[r2SCAN] beta-ClNZr, two-dimensional structure, 3 layers: ionization potential (IP) = 6.8 eV
[PBEsol] In2PSb [R3m], (11-20) surface, 6.5 Å film: ionization potential (IP) = 4.9 eV
[PBEsol] Ga2AlAsSb2 [P3m1], (11-20) surface, 4.2 Å film: ionization potential (IP) = 5.1 eV
[RPBE] α-PbO2-type GeO2 [Pbcn], (001) surface, 7.2 Å film: ionization potential (IP) = 7.3 eV
[BLYP+U] ZnTe [F-43m], (110) surface, 17.3 Å film: ionization potential (IP) = 5.1 eV [experimental value: ionisation energy = 5.76 eV ((110) face)]
[PBE] wurtzite SeZn [P6_3mc], (10-10)-oriented surface, 13.8 Å film: ionization potential (IP) = 5.6 eV [experimental value: SeZn (F-43m): ionisation energy = 6.76 eV]
[HSE06@PBE] AlF4K [I-4m2], (100)-oriented surface, 18.3 Å film: ionization potential (IP) = 10.7 eV
[HSE06] Br4KSc [Cmmm], (010)-oriented surface, 5.3 Å film: ionization potential (IP) = 7.4 eV